NaHf2N3 (#164)
functional: DFT (r2SCAN)
isotropic average of the lattice thermal conductivity tensor at 300 K: 17.57 W m⁻¹ K⁻¹
lattice thermal conductivity perpendicular to the c axis at 300 K: 23.82 W m⁻¹ K⁻¹
phonon thermal conductivity along the c-axis at 300 K: 5.092 W m⁻¹ K⁻¹
κ_l,avg (300 K, no isotope scattering): 17.76 W m⁻¹ K⁻¹

Si7C (#121)
functional: PET-OMat-S (machine-learned potential)
isotropic average of the lattice thermal conductivity tensor at 300 K: 83.23 W m⁻¹ K⁻¹
lattice thermal conductivity perpendicular to the c axis at 300 K: 88.52 W m⁻¹ K⁻¹
phonon thermal conductivity along the c-axis at 300 K: 72.66 W m⁻¹ K⁻¹
κ_l,avg (300 K, no isotope scattering): 87.26 W m⁻¹ K⁻¹

SnSi3 (#187)
functional: PET-MAD-S 1.6 (machine-learned potential)
isotropic average of the lattice thermal conductivity tensor at 300 K: 42.11 W m⁻¹ K⁻¹
lattice thermal conductivity perpendicular to the c axis at 300 K: 51.65 W m⁻¹ K⁻¹
phonon thermal conductivity along the c-axis at 300 K: 23.02 W m⁻¹ K⁻¹
κ_l,avg (300 K, no isotope scattering): 46.48 W m⁻¹ K⁻¹

BaPtF (#166)
functional: DFT (r2SCAN)
isotropic average of the lattice thermal conductivity tensor at 300 K: 6.324 W m⁻¹ K⁻¹
lattice thermal conductivity perpendicular to the c axis at 300 K: 8.115 W m⁻¹ K⁻¹
phonon thermal conductivity along the c-axis at 300 K: 2.741 W m⁻¹ K⁻¹
κ_l,avg (300 K, no isotope scattering): 6.352 W m⁻¹ K⁻¹

MgZnO2 (P4/mmm), at 15 GPa
functional: PET-OMat-S (machine-learned potential)
isotropic average of the lattice thermal conductivity tensor at 300 K: 27.09 W m⁻¹ K⁻¹
lattice thermal conductivity perpendicular to the c axis at 300 K: 27.62 W m⁻¹ K⁻¹
phonon thermal conductivity along the c-axis at 300 K: 26.04 W m⁻¹ K⁻¹
κ_l,avg (300 K, no isotope scattering): 28.21 W m⁻¹ K⁻¹

ZnAl2Se4 (#121)
functional: PET-OMat-S+D3(BJ) (machine-learned potential)
isotropic average of the lattice thermal conductivity tensor at 300 K: 8.655 W m⁻¹ K⁻¹
lattice thermal conductivity perpendicular to the c axis at 300 K: 9.411 W m⁻¹ K⁻¹
phonon thermal conductivity along the c-axis at 300 K: 7.142 W m⁻¹ K⁻¹
κ_l,avg (300 K, no isotope scattering): 9.046 W m⁻¹ K⁻¹

NaCl-type MgSe
functional: DFT (r2SCAN)
isotropic average of the lattice thermal conductivity tensor at 300 K: 12.13 W m⁻¹ K⁻¹
κ_l,avg (300 K, no isotope scattering): 12.53 W m⁻¹ K⁻¹

wurtzite BAs (#186), at a pressure of 16 GPa
functional: PET-OMAD-S+D3(BJ) (machine-learned potential)
isotropic average of the lattice thermal conductivity tensor at 300 K: 528.3 W m⁻¹ K⁻¹
lattice thermal conductivity perpendicular to the c axis at 300 K: 546.6 W m⁻¹ K⁻¹
phonon thermal conductivity along the c-axis at 300 K: 491.7 W m⁻¹ K⁻¹
κ_l,avg (300 K, no isotope scattering): 553.5 W m⁻¹ K⁻¹
experiment: BAs (F-43m) at ambient pressure: thermal conductivity 1320 W/(m K) (295 K); BAs (cubic, F-43m) at ambient pressure: thermal conductivity 1300 W/(m K); BAs (zincblende, F-43m) at ambient pressure: thermal conductivity 1300 W/(m K) (single crystal, 298 K)